{"formula": "rhombohedral InHf4Sn2N3", "sg": "R-3m", "xc": "DFT (r2SCAN)", "enthalpy of formation [eV per atom]": -1.21}
{"formula": "RhIr2O6", "sg": "P42/mnm", "xc": "DFT (r2SCAN)", "theoretical density [g cm⁻³]": 10.21, "E_coh [eV per atom]": 5.06, "N(EF) [per eV per atom]": 0.40}
{"formula": "orthorhombic CrOCl", "sg": "Pmmn", "xc": "r2SCAN+U+rVV10", "bulk modulus B [GPa]": 50, "experiment": "bulk modulus = 29 GPa (orthorhombic FeOCl-type layered ambient phase, single crystal, single-crystal x-ray diffraction in diamond anvil cell)"}
{"formula": "monoclinic Ag16Cd7Mn2Sn7Te24S6I2", "sg": "Cm", "xc": "r2SCAN+rVV10", "shear modulus G [GPa]": 12, "tensile modulus [GPa]": 33}
{"formula": "Mo3B2S9", "sg": "P-62m", "xc": "r2SCAN+rVV10", "shear modulus G [GPa]": 31, "tensile modulus [GPa]": 76}
{"formula": "antifluorite Rb2Se", "sg": "Fm-3m", "case": "As on Se's site", "xc": "DFT (r2SCAN)", "acceptor-related photoluminescence bandwidth (room temperature) [eV]": 0.34, "Huang–Rhys parameter S of the defect center": 29.2}
{"formula": "trigonal Gd2UO6", "sg": "P-3m1", "case": "ion: O, by: vacancy, directions: 1", "xc": "a search for hops corrected in HSE06 (with a learned potential, which alone relaxed some or all structures)", "V_O hopping barrier E_mig for the easiest percolating pathway at the HSE06 level [eV]": 0.13}
{"formula": "orthorhombic YICl2", "sg": "Cmcm", "xc": "r2SCAN+rVV10", "bulk modulus B [GPa]": 26}
{"formula": "cubic PdAsSe (100)", "sg": "P2_13", "xc": "DFT (r2SCAN)", "remark": "on (100), S next to Pd, H to As", "r2SCAN H2S(g) dissociative chemisorption barrier [eV]": 0.27, "DFT-r2SCAN reaction barrier for H2S dissociation from the adsorbed molecular precursor [eV]": 0.54, "r2SCAN transition-state energy for H2S dissociation [eV]": 0.27, "r²SCAN co-adsorption energy of adjacent H2S fragments [eV]": 0.12}
{"formula": "monoclinic NaBa2SrCaB3N6 (100)", "sg": "C2/m", "xc": "DFT (r2SCAN)", "surface energy γ [J/m²]": 2.03}
{"formula": "alpha-As2Te3", "xc": "r2SCAN+rVV10", "bulk modulus B [GPa]": 26, "experiment": "bulk modulus = 24 GPa (powder, high-pressure X-ray diffraction)"}
{"formula": "tetragonal Zn2SiS4", "sg": "I-4", "xc": "a hybrid's calculation of manganese's light (HSE06 ΔSCF on r2SCAN+U's structure, scaled to measurement)", "Mn²⁺ photoluminescence (PL) energy [eV]": 2.03}
{"formula": "orthorhombic NdYSeS2", "sg": "Pnma", "xc": "the study of doping limits (r2SCAN, against HSE06's band edges)", "EF − EV at the p-type doping limit [eV]": 0.08, "n-type doping limit (E_CBM − EF) [eV]": -1.07}
{"formula": "BaGeO3", "sg": "P212121", "xc": "DFT (r2SCAN)", "theoretical density [g cm⁻³]": 5.02, "decomposition energy ΔEd (compound minus competing phases) [meV atom⁻¹]": 15, "E_coh [eV per atom]": 5.37, "experiment": "BaGeO3 (hexagonal): density = 4.73 g/cm³"}
{"formula": "monoclinic ordered Li2Hf0.5Ti0.5O3", "sg": "C2/c", "xc": "DFT (r2SCAN)", "enthalpy of formation [eV per atom]": -2.94}
{"formula": "C14 Laves phase KAu2", "xc": "DFT (r2SCAN)", "net spin moment [μ_B/atom]": 0.00}